DFT results

Task: estimate the DFT-r2SCAN result for YMn2Si2 (I4/mmm).
Answer: density ρ 5.36 g/cm³, decomposition energy (negative if stable) -49 meV per atom, cohesive energy per atom 4.61 eV/atom and density of states at the Fermi energy 0.38 per eV per atom
When YMn2Si2 (I4/mmm) is measured, the density is 5.18 g/cm³ (ThCr2Si2 type, powder, 293 K, from lattice constants, neutron diffraction).

Q: What does DFT-HSE06 give for NF3 (P213)?
A: The calculated band gap is 9.0 eV.

Q: What does DFT-r2SCAN give for MgV2O4 (I41/amd)?
A: The volume magnetization μ<sub>0M</sub> is 0.00 T and the FM stabilisation energy against the most favourable competing order is -33 meV per magnetic atom.

Q: What does strained cells' levels (r²SCAN, without spin-orbit coupling) give for MgHgCd<sub>2</sub>S<sub>4</sub> (I-42m)?
A: The CBM deformation potential E<sub>def</sub> is 3.6 eV.

Q: What does DFT-HSE06 give for PbIn<sub>2</sub>O<sub>4</sub> (Pnma)?
A: The calculated minimum direct band gap is 3.42 eV.

Task: estimate the DFT-HSE06 result for Na<sub>3</sub>CaCrRe<sub>3</sub>B<sub>8</sub>P<sub>16</sub> (R3m).
Answer: calculated band gap 1.2 eV

Task: estimate the r²SCAN+rVV10 result for ScAlO<sub>3</sub> (C2/m).
Answer: mean atomic volume 11 Å3/atom
Measurements on ScAlO3 (Pnma) find a volume of 9.30 Å³/atom (diffraction).

Q: What does DFT-r2SCAN give for Y2Rh (I4/mmm)?
A: The density ρ is 6.13 g/cm³, the decomposition energy (negative if stable) is 105 meV per atom, the cohesive energy per atom is 5.12 eV/atom and the density of states at the Fermi energy is 1.00 per eV per atom.

Task: estimate the Meep, on r²SCAN with the gap of HSE06 result for CsTi<sub>2</sub>SbO<sub>6</sub> (P-1).
Answer: extinction ratio of the wire-grid polariser at a wavelength of 193 nm 37.1 dB and TM transmittance of the wire-grid polarizer at 193 nm 29 %

Q: What does DFT-r2SCAN give for a (0 0 1)-oriented surface of MnFeSi<sub>2</sub> (P2<sub>1</sub>)?
A: The E<sub>surf</sub> is 1.9 J m-2.

Task: estimate the a photodiode's simulation (drift-diffusion from r²SCAN and HSE06, with an input set by hand) result for Y<sub>2</sub>CS (P6<sub>3</sub>/mmc) (wavelength: 850, thickness: 600, diameter: 5, bias: 1.2, gap: HSE06, bands: hse06, electron mobility: 120) (remark: with an input set by hand).
Answer: photodetector bandwidth 21.07 GHz, photodiode quantum efficiency (QE) at 850 nm 100 %, bandwidth-efficiency product 21.05 GHz and saturation photocurrent density 8158.0 A/cm²

Task: estimate the DFT-r2SCAN result for In<sub>3</sub>AsSe (R3m).
Answer: net magnetization 0.0 μ_B/atom